Experimentally, ScF3 (hexagonal) has a formation enthalpy of -1648.9 kJ/mol (298 K). Within r²SCAN, ScF3 in Pnma is found to have a heat of formation of -4.22 eV/atom.
Within r²SCAN, TlIn11Th2(BO3)14 in R-3 is found to have a magnetic moment of 0.00 μB per atom.
Within r2SCANh, TaPtAl in F-43m, cubic is found to have a heat of formation of -0.85 eV/atom.
Within r²SCAN, NbMn in Pm-3m, cubic is found to have a bulk elastic modulus of 232 GPa.
La7O6(O2)5 in C2/m was studied in r²SCAN, where its bulk elastic modulus equals 99 GPa.
Within r²SCAN, Be2Sn3Se3S3Cl4 in P-1, triclinic is found to have a r2SCAN-calculated ε_inf of 4.17.
Within r²SCAN, La3InO6 in P21/c, monoclinic is found to have a V/N of 15.7 Å3/atom.
The (20-1) surface of LaNb2O6 in C2/m was studied in r²SCAN, where its work function φ equals 3.51 eV.
Within r²SCAN, HfSnO4 in Pmma, orthorhombic is found to have a computed VBM–CBM gap of 2.12 eV.
Within HSE, Rb3MgScHfO6 in P-6c2 is found to have a computed VBM–CBM gap of 5.39 eV.
BaCuSi in P63/mmc, hexagonal was studied in r2SCAN+rVV10, where its shear modulus μ equals 24 GPa and its Young's modulus (Y) equals 62 GPa.
PtTi15O32 in I-4m2, tetragonal was studied in r2SCAN+U, where its shear modulus μ equals 63 GPa and its Young's modulus (Y) equals 171 GPa.
The point defect As_Se in tin(IV) selenite (Sn(SeO3)2) in Pa-3, cubic was studied in r2SCAN+rVV10, against HSE06's band edges, where its acceptor level above the VBM equals 2.87 eV and its trap depth of the deepest defect level, relative to the nearest band edge equals 1.95 eV.
Within r²SCAN, CoAlO3 in R3c, rhombohedral (NM calculation) is found to have a heat of formation of -2.31 eV/atom.
Within r²SCAN, Ba2Sr2Ga2TiTeO12 in R-3m, rhombohedral is found to have a magnetic moment of 0.00 μB per atom.
Within r²SCAN, LiNiSn in P21/m, monoclinic is found to have a V/N of 15.2 Å3/atom.
Within r²SCAN, Ta4Ga2C3(01-12) surface in P-3m1, trigonal is found to have a surface energy σ of 1.76 J/m2.
Within r2SCAN+rVV10, BiReO5 in P-1, triclinic is found to have a ρ of 6.79 g/cm^3 and a cohesive energy per atom of 5.13 eV/atom.
Within r²SCAN, GaIr2O6 in P42/mnm, tetragonal is found to have a ρ of 9.77 g/cm^3, an energy relative to competing phases of -17 meV/atom, a cohesive energy per atom of 5.03 eV/atom and a density of states at the Fermi level of 0.36 per eV per atom.
Experiment gives Fe2As (P4/nmm) a band gap of 0 eV (metallic, no gap). diiron arsenide (Fe2As) in P-62m, hexagonal was studied in OFR2, where its computed VBM–CBM gap equals 0.00 eV.
Mg4InSbTe4 in C2221, orthorhombic was studied in HSE, where its V/N equals 34.2 Å3/atom.
cadmium gallium selenide (CdGa2Se4) in R3, rhombohedral was studied in r2SCAN+rVV10, where its heat of formation equals -0.71 eV/atom.
Ba4GeTe2(103) surface in I-42d, tetragonal was studied in r2SCAN+rVV10 (remark: may be polar), where its surface energy σ equals 0.59 J/m2.
Experiment gives RuO2 (P42/mnm) a cohesive energy of 5.02 eV per atom (heats of formation). Experiment gives RuO2 (tetragonal, P42/mnm) a density of 7.05 g/cm³ (298 K). ruthenium dioxide (RuO2) in I4/m, tetragonal was studied in r²SCAN, where its ρ equals 5.60 g/cm^3, its energy relative to competing phases equals 138 meV/atom and its cohesive energy per atom equals 5.05 eV/atom.
Within r²SCAN, SrAl2ThO6 in I-42m, tetragonal is found to have a ρ of 7.27 g/cm^3 and a cohesive energy per atom of 6.72 eV/atom.
Mn2WSi in Fm-3m, cubic (compare: mixture) was studied in RPBE, where its RPBE equilibrium volume equals 12.34 Å3/atom and its RPBE formation energy equals -0.245 eV/atom.
Cu2Mg3GeO6 in C2/m was studied in r²SCAN, where its computed VBM–CBM gap equals 1.19 eV.
La2ONBr in I-4m2, tetragonal was studied in HSE, where its V/N equals 23.3 Å3/atom.
Within r2SCAN+U+rVV10, NiTcAsO7 in P-3, trigonal is found to have a ρ of 4.81 g/cm^3 and an energy relative to competing phases of 12 meV/atom.
Measurements on ZrSiSe (P4/nmm) find a volume of 18.30 Å³/atom (diffraction). Within r2SCAN+rVV10, zirconium silicon selenide (ZrSiSe) in P4/nmm, tetragonal is found to have a V/N of 18.5 Å3/atom.
Within r2SCAN+rVV10, alpha-Rh2As(210) surface is found to have a surface energy σ of 2.07 J/m2.
Cs12HfSiTe2F16 in Cmmm, orthorhombic was studied in r2SCAN+rVV10, where its bulk elastic modulus equals 24 GPa.